* B2 ZnSc (No. 221): PBEsol volumetric mass density 5.093 g cm⁻³, mean nearest-neighbour distance 2.859 Å, unit cell dimension a 3.301 Å, average of the 8 shortest interatomic distances from the Sc site 2.859 Å; vs lab value: a = 3.35 Å (diffraction)
* Sn$_{3}$Cd$_{3}$Se$_{2}$Te$_{4}$ (No. 12): PBEsol Debye temperature from elastic constants 189.7 K
* AlGaCu$_{2}$S$_{4}$ (No. 121): r2SCAN lowest zone-center optical phonon frequency (negative if imaginary) 91.79 1/cm, direction-averaged optical dielectric constant 6.587, orientationally averaged refractive index in the long-wavelength limit 2.566
* TiRh2Ge2 (I4/mmm), +1% biaxial strain in the (001) plane: PET-OMat-S (machine-learned potential) (remark: without LO-TO splitting) maximum zone-center phonon frequency (no LO-TO splitting) 323 1/cm